Simulation summary

| Compound | Space group | Case | Theory | Result | experiment |
|---|---|---|---|---|---|
| Al2ZnO4 spinel | - | at 3 GPa | DFT-PBEsol | cell length a 8.060 angstrom; mass density 4.652 g/cm^3; ⟨d_NN⟩ 1.914 angstrom; shortest Al–X distance (X in the first shell) 1.910 angstrom; longest Al bond length in the first coordination shell 1.910 angstrom; relative volume change -1.421 % | Al2ZnO4 (Fd-3m) at ambient pressure: a = 8.082 Å (powder X-ray diffraction); Al2ZnO4 (gahnite, Fd-3m) at ambient pressure: density = 4.55 g/cm³ |
| wurtzite MgSe | P63mc | at 1.5 GPa | DFT-PBEsol | cell length a 4.181 angstrom; lattice constant c 6.706 angstrom; mass density 3.378 g/cm^3; ⟨d_NN⟩ 2.544 angstrom; shortest Se–X distance (X in the first shell) 2.544 angstrom; longest Se bond length in the first coordination shell 2.551 angstrom | MgSe (hexagonal, P63mc) at ambient pressure: a = 4.145, c = 6.723 Å; MgSe (rock salt, Fm-3m) at ambient pressure: density = 4.21 g/cm³ |